DFT results

B1 NaF, uniaxial strain ∥ [111]: +1% | r²SCAN+D3(BJ) | theoretical smallest valence-to-conduction band gap at the same k-point 7.303 eV; vs experiment: unstrained NaF (Fm-3m): band gap 11.5 eV
diamond cubic Si | LDA | theoretical smallest valence-to-conduction band gap at the same k-point 2.527 eV; vs experiment: smallest direct gap 3.5 eV (approximate value)
antifluorite K2Se (Fm-3m) | PBEsol | theoretical smallest valence-to-conduction band gap at the same k-point 2.279 eV
zincblende GaAs (F$\bar{4}$3m, #216), (001)-plane biaxial strain: -1.5% | GW (G₀W₀@PBE) | theoretical smallest valence-to-conduction band gap at the same k-point 1.424 eV; vs experiment: unstrained GaAs (cubic, F-43m): band gap 1.42 eV (direct)
rocksalt PbSe (Fm$\bar{3}$m, #225), +3.6% uniaxial deformation along [001], cell otherwise fixed | HSE06 | theoretical smallest valence-to-conduction band gap at the same k-point 0.814 eV; vs experiment: unstrained PbSe (rocksalt, Fm-3m): smallest direct gap 0.29 eV (300 K, direct)
ordered In$_{0.5}$Al$_{0.5}$P$_{0.5}$As$_{0.5}$ (Pmm2, #25), -1.5% equibiaxial strain in (001), other strain components zero | RPBE | theoretical smallest valence-to-conduction band gap at the same k-point 1.003 eV
tetragonal PtS, uniaxial strain ∥ [001]: -1.5% | HSE06 | theoretical smallest valence-to-conduction band gap at the same k-point 1.905 eV; vs experiment: unstrained PtS (P42/mmc): optical gap 0.8 eV (298 K)
B1 NaI | GW (G₀W₀@PBE) | theoretical smallest valence-to-conduction band gap at the same k-point 5.637 eV; vs experiment: band gap 5.9 eV (300 K, Tl-activated scintillator)
ordered Ga$_{0.25}$Al$_{0.75}$As (P$\bar{4}$3m, #215), lattice fixed to that of InAl$_{3}$As$_{4}$ | PBEsol | theoretical smallest valence-to-conduction band gap at the same k-point 0.996 eV; vs experiment: unstrained Ga0.25Al0.75As (alloy, F-43m): smallest direct gap 2.42 eV (300 K, Schottky barrier photoresponse)
zincblende InP (F$\bar{4}$3m, #216), uniaxial strain ∥ [001]: +1.5% | rev-vdW-DF2 | theoretical smallest valence-to-conduction band gap at the same k-point 0.260 eV; vs experiment: unstrained InP (sphalerite, F-43m): band gap 1.35 eV (at Γ)
InAl$_{2}$PAs$_{2}$ (P3m1, #156) | HSE06@PBE | theoretical smallest valence-to-conduction band gap at the same k-point 1.703 eV
antifluorite Li$_{2}$Te | optB88-vdW | theoretical smallest valence-to-conduction band gap at the same k-point 3.233 eV
InGaN2 (P-4m2), -1.2% uniaxial strain along [001] | HSE06@PBE | theoretical smallest valence-to-conduction band gap at the same k-point 1.399 eV; vs experiment: In0.5Ga0.5N (alloy, wurtzite, P63mc): band gap 1.75 eV (film, 295 K, optical absorption)
PbCN2 (R-3m) | PBE0@PBE | theoretical smallest valence-to-conduction band gap at the same k-point 3.683 eV
Ca$_{3}$PCl$_{3}$ perovskite, (001)-plane biaxial strain: -1.5% | PBEsol | theoretical smallest valence-to-conduction band gap at the same k-point 1.563 eV
wurtzite CdS (P63mc) | revPBE+D3(BJ) | theoretical smallest valence-to-conduction band gap at the same k-point 1.317 eV; vs experiment: band gap 2.4 eV (295 K)